Calculated properties

When ScTaRu2 (#225) is calculated with Meep, on r2SCAN, the wire-grid extinction ratio (ER) at λ = 365 nm is 46.9 dB and the wire-grid polarizer transmittance at 365 nm is 61 %. We ran r2SCAN+rVV10 on CaCd2S3 (Imm2) and found that its density is 3.73 g/cm^3, its energy above the convex hull of competing phases is 136 meV/atom and its cohesive energy E_c is 3.57 eV/atom. We ran DD-r2SCANH on zinc-blende BeO and found that its calculated band-gap energy is 10.79 eV. Experimentally, BeO (P63mc) has a band gap of 10.6 eV. We ran r2SCAN+rVV10 on MgZn4Te5 (#156) and found that its density is 5.27 g/cm^3, its energy above the convex hull of competing phases is 17 meV/atom and its cohesive energy E_c is 2.72 eV/atom. We ran PBEsol, with HSE06's band energies on MgZnS2 (Pna21) (carriers: electrons) and found that its mobility of electrons along the most favourable axis, calculated with full matrix elements is 280 cm²/(V s), its weighted electron mobility μ(m*_DOS/m_e)^(3/2) is 32 cm²/(V s), its electron momentum relaxation time is 39 fs, its thermopower magnitude at an electron density of 10¹⁸ cm⁻³ from the same model is 260 μV K⁻¹, its acoustic phonon contribution to electron resistivity (to the nearest 5%) is 5 % and its electron density-of-states effective mass (HSE06) is 0.24 m_e. When the (101) surface of Pd8GaSn2 (P4/mmm) is calculated with r2SCAN meta-GGA, the work function φ is 4.47 eV. When Ta2Se (C2/m) is calculated with r2SCAN meta-GGA, the volume per atom is 18.5 Å^3/atom. Experiment gives Ta2Se (P4/nmm) a volume of 18.67 Å³/atom (diffraction). When Be2Sn2SbP3 (#5) is calculated with HSE06 hybrid DFT, the calculated band-gap energy is 0.95 eV. We ran r2SCAN+D4 on Bi2O2BrCl (#129) and found that its density is 7.84 g/cm^3 and its energy above the convex hull of competing phases is 0 meV/atom. We ran r2SCAN+rVV10 on Si2Se (#59) and found that its formation energy per atom is -0.09 eV/atom. When V4O9 (#62) is calculated with r2SCAN meta-GGA, the largest atom-resolved magnetic moment is 0.59 μB, the magnetisation μ_0M is 0.16 T, the magnitude of the spin polarisation P at the Fermi energy is 100 % and the energy by which FM order is favored over the best competing order is 4 meV per magnetic atom. When cubic CdF2 is calculated with r2SCAN with the gap of HSE06, with independent particles, the extinction coefficient κ of the film at a wavelength of 193 nm is 0.13 and the real part of the film's complex refractive index at 193 nm is 1.87. When CdGa4Sb4S (#8) is calculated with r2SCAN+rVV10, the density is 5.45 g/cm^3, the energy above the convex hull of competing phases is 28 meV/atom and the cohesive energy E_c is 3.07 eV/atom. When RuTeSe (#198) is calculated with HSE06 hybrid DFT, the calculated band-gap energy is 1.15 eV. We ran time-dependent r2SCAN on K2S (#225) and found that its main peak position of the TDDFT energy-loss function is 10.6 eV. When Sc5ZrN6 (#12) is calculated with isotropic Eliashberg theory in r2SCAN, the isotropic Migdal–Eliashberg critical temperature is 0.0 K. When Hf3Nb2Ga3 (P63/mcm) is calculated with r2SCAN, for the best-conducting or the mean polarisation (remark: above a zero of ε1 at 0.36 eV that is too damped to count), the ħω_p of the lowest plasmon (most conductive polarisation or polarisation average) is 18.35 eV. When the (22-3) surface of Cu3PSe3S (Cm) is calculated with r2SCAN meta-GGA (remark: may be polar), the surface energy σ is 0.38 J/m^2. When BaHgSn2 (#63) is calculated with r2SCAN+rVV10, the volume per atom is 31.2 Å^3/atom. We ran Boltzmann equation in r2SCAN+rVV10 on NaPt2Se3 (#186) and found that its wave-like tunneling fraction of the lattice thermal conductivity at 300 K from the Boltzmann transport equation with r2SCAN is 4.40 %, its κ_L,max/κ_L,min at 300 K (r2SCAN, BTE) is 6.48, its smallest eigenvalue of the κ_L tensor at 300 K (r2SCAN-BTE) is 0.68 W/mK, its average phonon linewidth-to-frequency ratio at 300 K from the Boltzmann transport equation with r2SCAN is 1.89 % and its average lattice thermal conductivity at 300 K from the Boltzmann transport equation with r2SCAN is 3.18 W/mK. When orthorhombic PdS2 (Pbca) is calculated with HSE06, on the structure from r2SCAN+rVV10, the high-frequency dielectric constant (HSE06) is 9.69. We ran r2SCAN meta-GGA on Ti3AuN (#63) and found that its volume per atom is 14.1 Å^3/atom. We ran r2SCAN+rVV10 on GeAs2S6 (#146) and found that its smallest principal value of the conduction-band effective mass tensor is 0.29 m_e, its maximum directional electron effective mass is 0.33 m_e, its interband spacing to the next-higher band at the electron band edge is 1.67 eV, its minimum energy separation to the next conduction band for states near the CBM is 1.56 eV, its abs(E_c↑ − E_c↓) is 0.00 eV and its minimum eigenvalue of the hole effective-mass tensor is 1.63 m_e. When ikunolite (Bi4S3) is calculated with r2SCAN+D4, the K_0 is 32 GPa. When MgZnSe2 (#115) is calculated with r2SCAN meta-GGA, the net magnetic moment μ is 0.00 μB/atom. When chalcopyrite AgGaSe2 is calculated with r2SCANh, the net magnetic moment μ is 0.00 μB/atom. We ran r2SCAN meta-GGA on LaCoGe2 (Cmcm) and found that its largest atom-resolved magnetic moment is 1.05 μB, its magnetisation μ_0M is 0.00 T, its magnitude of the spin polarisation P at the Fermi energy is 0.00 % and its energy by which FM order is favored over the best competing order is -33 meV per magnetic atom. When Cd4BeIn2Te8 (#119) (temperature: 300, bands: hse06, carriers: electrons, doping: 19) is calculated with strained cells' levels (r2SCAN, without spin-orbit coupling), the deformation potential constant E_1 for electrons is 2.7 eV. When K2Sb4O11 (#12) is calculated with HSE06 hybrid DFT, the formation energy per atom is -1.52 eV/atom. We ran r2SCAN meta-GGA on Ta8Mo(110) surface (#139) and found that its work function φ is 4.84 eV. When GaSI (#29) is calculated with r2SCAN+rVV10 (remark: without LO-TO splitting), the highest optical phonon frequency at Γ is 366 1/cm. We ran r2SCAN+U on Ca2MnSnO6 (P21/c) and found that its shear modulus G is 98 GPa and its tensile modulus is 248 GPa.